Zn2CoY3 (space group No. 123), under an applied pressure of 3 GPa | DFT-r2SCAN | average volume per atom: 20.8 Å³ per atom
Zr5Tl (space group Amm2) | PET-OMat-S (machine-learned potential) | average volume per atom: 23.2 Å³ per atom
SnAgFrCl2F4 (space group No. 5), (001) plane strained biaxially by -0.8% | DFT-r2SCAN | average volume per atom: 25.6 Å³ per atom
C22F14 (space group No. 12) | r2SCAN+rVV10 | average volume per atom: 11.8 Å³ per atom [measured: volume 12.50 Å³/atom (diffraction)]
AlFeMn6O2 (space group No. 225) | PET-OMat-S (machine-learned potential) | average volume per atom: 16.3 Å³ per atom
PbMgBa (space group No. 129) | HISS | average volume per atom: 34.0 Å³ per atom
In3Cu4 (space group No. 139) | DFT-r2SCAN | average volume per atom: 16.4 Å³ per atom
CoPt2Nb (space group No. 123) | DFT-PBEsol | average volume per atom: 14.2 Å³ per atom
SnHg2S2Te (space group No. 156) | PET-MAD-S 1.6 (machine-learned potential) | average volume per atom: 24.5 Å³ per atom
C8H16N2O8S2 (space group P-1) | PET-MAD-S 1.6+D3(BJ) (machine-learned potential) | average volume per atom: 8.9 Å³ per atom [measured: volume 9.32 Å³/atom (295 K, diffraction)]
Zn8Ag3 (space group No. 12) | DFT-r2SCAN | average volume per atom: 14.8 Å³ per atom
Pb2Hg2SSe3 (space group P3m1) | DFT-r2SCAN | average volume per atom: 33.2 Å³ per atom
Sc4Sb2PSe (space group P4/mmm) | mBEEF | average volume per atom: 22.5 Å³ per atom
AuAgMg2Se4 (space group No. 65) | DFT-r2SCAN | average volume per atom: 23.5 Å³ per atom
BiZnCsBr6 (space group No. 163) | DFT-HSE06 | average volume per atom: 40.4 Å³ per atom
ordered Ta0.25Nb0.75Ni2Cu (space group No. 42), under an applied pressure of 5 GPa | DFT-PBEsol | average volume per atom: 12.0 Å³ per atom
Bi2PbLa (space group No. 123) | DFT-PBEsol | average volume per atom: 29.8 Å³ per atom
Cd2PbSeTe2 (space group No. 156), under an applied pressure of 2 GPa | DFT-r2SCAN | average volume per atom: 34.7 Å³ per atom
Pb2MgS2Se (space group No. 107) | vdW-DF3-opt2 | average volume per atom: 25.1 Å³ per atom
Pb2SnHg3As3Sb3 (space group No. 8) | SG4 | average volume per atom: 31.8 Å³ per atom
Al2Ga5P3Sb4 (space group No. 160) | DFT-r2SCAN | average volume per atom: 25.1 Å³ per atom
KSmO2 (space group R-3m) | DFT-PBEsol | average volume per atom: 16.6 Å³ per atom
Al4SiO8 (space group No. 12), (001) plane strained biaxially by -3.6% | DFT-r2SCAN | average volume per atom: 9.0 Å³ per atom
stannite-type ZnCu2GeTe4, (110) plane strained biaxially by +1% | N12 | average volume per atom: 27.2 Å³ per atom